Simulation summary

Formula  Symmetry  System  Functional  Cell volume per atom [A^3/atom]  experiment
Ga2Al3Sb2As3  R3m  -  DFT-PBE  26.2  -
rhombohedral InN₄Sc₃  R-3m  -3% biaxial strain in the (0001) plane  DFT-PBEsol  11.0  -
cubic O₆SnSr₂Ti  Fm-3m  +2% biaxial strain in the (001) plane  rigid-ion Morse (force field)  13.0  -
tetragonal AsCa₂O₆Sc  I4/m  -  DFT-PBEsol  11.2  -
orthorhombic O₆Si₂Sn  C222  -  PET-OMAD-S (machine-learned potential)  16.2  -
orthorhombic FeMn₂Ni₄Pt  Pmm2  -3% biaxial strain in the (010) plane  MACE-MPA-0 (machine-learned potential)  11.9  -
gallium phosphide  -  -2% uniaxial strain along [110]  PET-OMat-S (machine-learned potential)  20.6  unstrained GaP (F-43m): volume 20.24 Å³/atom (diffraction)
rhombohedral Nb₃Sn₂Ta₃  R32  -  MACE-MPA-0 (machine-learned potential)  18.7  -
orthorhombic MoO₉W₂  Cmmm  at 7.5 GPa  DFT-PBE  14.7  -
rhombohedral MgO₅Zn₄  R3m  +3% biaxial strain in the (0001) plane  MACE-MPA-0+D3(BJ) (machine-learned potential)  12.6  -
InTaCSn  P3m1  at 0.5 GPa  DFT-PBE  20.4  -
hexagonal LaO₆Sc₂Y  P-6m2  +3% uniaxial strain along [1-100]  DFT-PBE  14.7  -